Computed values

PbCs<sub>2</sub>Cl<sub>2</sub>At<sub>2</sub> [I4/mmm, #139], under uniaxial strain of +2% in the [110] direction by PBEsol => energy relative to the unstrained structure 1.108 meV/atom, σ (uniaxial, tension positive) 0.404 GPa
CuV<sub>2</sub>ZrN [P4/mmm, #123], constrained to the ZrTi<sub>2</sub>CuN lattice by r2SCAN => mean nearest-neighbor separation 2.240 Å, average V-site bond length (2 nearest neighbors) 2.039 Å
GaInN<sub>2</sub> [R-3m, #166], +1.6% biaxial strain in (10-10), no Poisson relaxation by r2SCANh => computed band-gap energy 1.49 eV [lab value: In0.5Ga0.5N (alloy, wurtzite, P63mc): band gap = 1.75 eV (film, 295 K, optical absorption)]
ZrHf<sub>2</sub>SSe<sub>5</sub> [Cm, #8] by rVV10 => atomic volume 25.4 Å³ per atom
AlTa<sub>3</sub>B<sub>8</sub> [P6/mmm, #191] by PBEsol => average DOS within approximately ±0.4 eV of the Fermi level 0.233 states/eV per atom, polycrystalline shear modulus in the Voigt-Reuss-Hill approximation 166.4 GPa, Hill-averaged Young's modulus 412.1 GPa, elastic constant C<sub>11</sub> 594.3 GPa, elastic constant C<sub>12</sub> 74.93 GPa, elastic constant C<sub>13</sub> 157.4 GPa
ZnHg<sub>2</sub>SSe<sub>2</sub> [P3m1, #156] by PBEsol => polycrystalline shear modulus in the Voigt-Reuss-Hill approximation 17.02 GPa, Hill-averaged Young's modulus 46.38 GPa, elastic constant C<sub>11</sub> 74.31 GPa, elastic constant C<sub>12</sub> 44.65 GPa, elastic constant C<sub>13</sub> 41.96 GPa, elastic constant C<sub>33</sub> 105.8 GPa
Zn<sub>2</sub>SeS [P-4m2, #115] by vdW-DF3-opt2 => atomic volume 21.1 Å³ per atom
VGaO<sub>4</sub> [I-4, #82] by LDA (remark: doubtful) => hole effective mass (harmonic mean over directions) 4.396 m_0
AuO [P4<sub>2</sub>/mmc, #131] by PBEsol (remark: without LO-TO splitting) => ω<sub>max</sub>(Γ) 450 cm-1
CaGeS2 [Pm] by PBEsol => K<sub>0</sub> 51 GPa
GaPtLaMg<sub>2</sub> [I4mm, #107] by PBEsol => ΔH<sub>f</sub> -0.63 eV atom⁻¹
SnPd<sub>2</sub>Mg [Fm-3m, #225] by HSE06 (remark: without LO-TO splitting) => ω<sub>max</sub>(Γ) 241 cm-1
W2IrNi [Pmm2], +3% uniaxial strain along [100] by PBEsol+DMFT => computed band-gap energy 0.00 eV
Sn<sub>2</sub>Ir<sub>2</sub>Cu [C2/m, #12] by optPBE-vdW => average DOS within approximately ±0.4 eV of the Fermi level 0.535 states/eV per atom
Mo<sub>8</sub>NbTa [Cmmm, #65], biaxially strained by +2% in the (001) plane by r2SCAN+SOC (remark: doubtful) => average DOS within approximately ±0.2 eV of the Fermi level 0.458 states/eV per atom, energy relative to the unstrained structure 14.04 meV/atom
InPt<sub>5</sub>Ge [P4/mmm, #123] by PET-MAD-S 1.6 (machine-learned potential) => ΔH<sub>f</sub> -0.45 eV atom⁻¹
AgYSSe [P2<sub>1</sub>, #4] by PBEsol => electron band mass 0.39 m_0
BeZnTeSe [Pmc21] by PET-MAD-S 1.6 (machine-learned potential) => ΔH<sub>f</sub> -0.66 eV atom⁻¹
Mg<sub>4</sub>Se<sub>3</sub>O [P-43m, #215] by LDA (remark: without LO-TO splitting) => ω<sub>max</sub>(Γ) 422 cm-1
L12 PtNi3 [Pm-3m] by MACE-MPA-0 (machine-learned potential) => atomic volume 12.2 Å³ per atom
InSbSe<sub>2</sub> [R-3m, #166] by LDA => computed band-gap energy 0.00 eV
FrRb3Br4 [Cmmm] by r2SCAN+D3(BJ)+SOC (remark: doubtful) => hole effective mass (harmonic mean over directions) 1.381 m_0
Ru<sub>5</sub>TaSi<sub>4</sub> [P4/mmm, #123] by SevenNet-0 (machine-learned potential) => ΔH<sub>f</sub> -0.60 eV atom⁻¹
TlF [P4/nmm], at 2 GPa by r2SCAN+rVV10 => lowest zone-center optical phonon frequency (negative if imaginary) 43.43 cm-1
V<sub>2</sub>MgS<sub>2</sub>O<sub>4</sub> [C2/m, #12] by PBEsol => electron band mass 1.88 m_0
W<sub>3</sub>MoS<sub>12</sub> [P4, #75] by DD-r2SCANH+SOC => computed band-gap energy 1.56 eV
Rb4SeTe [R-3m] by PBEsol => lowest zone-center optical phonon frequency (negative if imaginary) 35.69 cm-1, direction-averaged optical dielectric constant 3.479, n<sub>avg</sub> (long-wavelength limit, mean over directions) 1.865, Δn (n<sub>e</sub> − n<sub>o</sub>) 0.001
AlCuSTe [Cc, #9], biaxially strained by +3% in the (001) plane by PBEsol (remark: without LO-TO splitting) => ω<sub>max</sub>(Γ) 398 cm-1
SnHf<sub>3</sub>H [Pm-3m, #221] by PBEsol (remark: doubtful) => electron-phonon resistivity at 300 K 157.1 μΩ-cm
Bi<sub>3</sub>AlGa<sub>3</sub>N [Pmm2, #25] by r2SCAN => average DOS within approximately ±0.2 eV of the Fermi level 0.298 states/eV per atom
ZnBeSe<sub>2</sub> [P-4m2, #115], under uniaxial strain of +1% in the [001] direction by B1WC => computed band-gap energy 3.32 eV
GeTe<sub>2</sub> [I4/mmm, #139], constrained to the SnTe<sub>2</sub> lattice by rVV10 => mean nearest-neighbor separation 2.888 Å, average Ge-site bond length (5 nearest neighbors) 3.076 Å